Simulation summary

r2SCAN+rVV10 predicts that Ti2NbCu [P42/mmc] has a crystal density of 6.70 g/cm3, an energy relative to competing phases of 55 meV/atom, an energy of cohesion of 5.21 eV per atom and a density of states at the Fermi level of 0.68 per eV per atom.

DFT-PBE gives Cr1 H6 Ti2 [I4/mmm] a K0 of 157 GPa.

DFT (r2SCAN) predicts that Ca1 O4 Sc2 [Fd-3m] (NSP calculation) has a volume per atom of 13.3 Å³ per atom. As measured, Ca1 O4 Sc2 (Pnma) has a volume of 11.80 Å³/atom (diffraction).

DFT (r2SCAN) predicts that Ga3 Ni1 Sc2 [P63/mmc] has a maximum magnetic moment on an individual atom of 0.27 μB, a Js of 0.12 T, an absolute value of the spin polarization at EF of 41 % and a lowest energy among non-FM spin configurations, referenced to FM of 8 meV per magnetic atom.

r2SCAN+rVV10 predicts that Mg3CdS4 [Cmmm] has a volume per atom of 18.2 Å³ per atom.

DFT-PBE predicts that Au1 Ba1 F1 [P21/m] has a crystal density of 7.68 g/cm3, an energy relative to competing phases of 86 meV/atom and an energy of cohesion of 4.27 eV per atom.

r2SCAN+U gives O6 Pb1 Sr1 V2 [I4mm] a crystal density of 6.36 g/cm3.

r2SCAN+U predicts that F6 Hg1 Mo1 [R-3] has a volume per atom of 15.0 Å³ per atom.

hybrid DFT (HSE06) gives Na1 P1 [C2221] a theoretical minimum vertical gap between the valence and conduction bands of 1.72 eV.

r2SCAN+rVV10 predicts that Cl2 F5 In2 Rb1 [I4/mmm] has a volume per atom of 20.1 Å³ per atom.

DFT (r2SCAN) predicts that Cl5 Na1 Ti1 [P1] has a total magnetic moment per atom of 0.00 Bohr magnetons per atom.

r2SCAN+U predicts that Sr2MnCrO6 [Fm-3m] has a total magnetic moment per atom of 0.10 Bohr magnetons per atom.

DFT-PBE gives Au3 Pd1 Zn2 Zr2 [P-4m2] a volume per atom of 17.8 Å³ per atom.

r2SCAN with independent particles and HSE06's gap, at long wavelengths predicts that Hf1 O3 Pb1 [R3c] (gap: HSE06, wavelength: 589, thickness: 500) has a static refractive index in the independent-particle approximation of 2.29 and a static birefringence Δn (IPA) of 0.018.

DFT (r2SCAN) predicts that bowieite (Rh2S3) has a volume per atom of 15.8 Å³ per atom. In experiments on it, the volume is 15.54 Å³/atom (diffraction).

hybrid DFT (HSE06) predicts that cubic SrF2 [Fm-3m] has a theoretical minimum vertical gap between the valence and conduction bands of 9.12 eV.